According to DFT-PBEsol, IrNi7Si8 [Cm] (+2% biaxial strain parallel to (001)) has a cell parameter a of 10.56 Å, a length of lattice vector b of 6.787 Å, a unit-cell parameter c of 5.535 Å, a mass density of 6.928 g cm⁻³, an average nearest-neighbor distance of 2.297 Å and a minimum distance from Ir to its nearest neighbors of 2.356 Å.
According to DFT-PBEsol, AsGaInP [Cm] has a cell parameter a of 13.51 Å, a length of lattice vector b of 4.064 Å, a unit-cell parameter c of 11.55 Å, a mass density of 5.044 g cm⁻³, an average nearest-neighbor distance of 2.436 Å and a conventional unit-cell parameter β of 115.3 degrees.
According to DFT-r2SCAN, GeO16TiZr6 [C2] (-2.4% biaxial strain parallel to (001)) has a cell parameter a of 11.35 Å, a length of lattice vector b of 4.912 Å, a unit-cell parameter c of 10.20 Å, a mass density of 5.864 g cm⁻³, an average nearest-neighbor distance of 1.953 Å and a minimum distance from O to its nearest neighbors of 1.771 Å.
At the DFT-PBEsol level, δ′-NNb (+0.5% biaxial strain parallel to (0001)) shows a cell parameter a of 2.972 Å, a unit-cell parameter c of 5.489 Å, a mass density of 8.455 g cm⁻³, an average nearest-neighbor distance of 2.197 Å, a minimum distance from Nb to its nearest neighbors of 2.197 Å and a longest center-to-vertex distance in the Nb coordination polyhedron of 2.197 Å. In experiments on unstrained NNb (P63/mmc), a = 2.967, c = 5.538 Å (diffraction). In experiments on unstrained NNb (hexagonal), the density is 8.43 g/cm³.
According to DFT-PBEsol, rock salt SSc [Fm-3m] has a cell parameter a of 5.145 Å, a mass density of 3.756 g cm⁻³ and an average nearest-neighbor distance of 2.573 Å. Measurements on it find a = 5.192 Å (NaCl type) and a density of 3.66 g/cm³ (NaCl type, 298 K).
According to DFT-PBE, B2MnTm2 [Pnma] has a cell parameter a of 6.538 Å, a length of lattice vector b of 5.099 Å and a unit-cell parameter c of 10.01 Å.
According to DFT-PBEsol, AgSeTeZr [R3m] (8 GPa) has a cell parameter a of 3.629 Å, a unit-cell parameter c of 21.91 Å, a mass density of 8.087 g cm⁻³ and an average nearest-neighbor distance of 2.731 Å.
At the DFT-PBEsol level, β-quartz O2Si shows a cell parameter a of 5.080 Å, a unit-cell parameter c of 5.559 Å, a mass density of 2.409 g cm⁻³, an average nearest-neighbor distance of 1.615 Å, a minimum distance from O to its nearest neighbors of 1.615 Å and a longest center-to-vertex distance in the O coordination polyhedron of 1.615 Å. In the lab, it shows a = 5.02, c = 5.48 Å (β-quartz, single crystal, high-temperature phase, stable above 573 C) and a density of 2.533 g/cm³ (β-quartz).
According to DFT-r2SCAN, InGa5N6 [Cm] (+1% uniaxial strain along [001]) has a cell parameter a of 16.90 Å, a length of lattice vector b of 3.235 Å, a unit-cell parameter c of 5.333 Å, a mass density of 6.236 g cm⁻³, an average nearest-neighbor distance of 1.963 Å and a minimum distance from N to its nearest neighbors of 1.912 Å.
According to DFT-r2SCAN, Ag6AuIn4Ni [Cm] (-1% biaxial strain parallel to (010)) has a cell parameter a of 10.08 Å, a length of lattice vector b of 9.761 Å, a unit-cell parameter c of 5.072 Å, a mass density of 10.43 g cm⁻³, an average nearest-neighbor distance of 2.830 Å and a minimum distance from In to its nearest neighbors of 2.765 Å.
At the DFT-PBE level, GePdRu [P4/nmm] shows a cell parameter a of 3.852 Å, a unit-cell parameter c of 6.327 Å, a mass density of 9.908 g cm⁻³, an average nearest-neighbor distance of 2.479 Å, a minimum distance from Ge to its nearest neighbors of 2.461 Å and a longest center-to-vertex distance in the Ge coordination polyhedron of 2.796 Å.
At the DFT-PBEsol level, NbO6Sr2Ti [I4/m] shows a cell parameter a of 5.579 Å, a unit-cell parameter c of 7.942 Å, a mass density of 5.535 g cm⁻³, an average nearest-neighbor distance of 2.111 Å, a minimum distance from Ti to its nearest neighbors of 1.971 Å and a longest center-to-vertex distance in the Ti coordination polyhedron of 1.974 Å.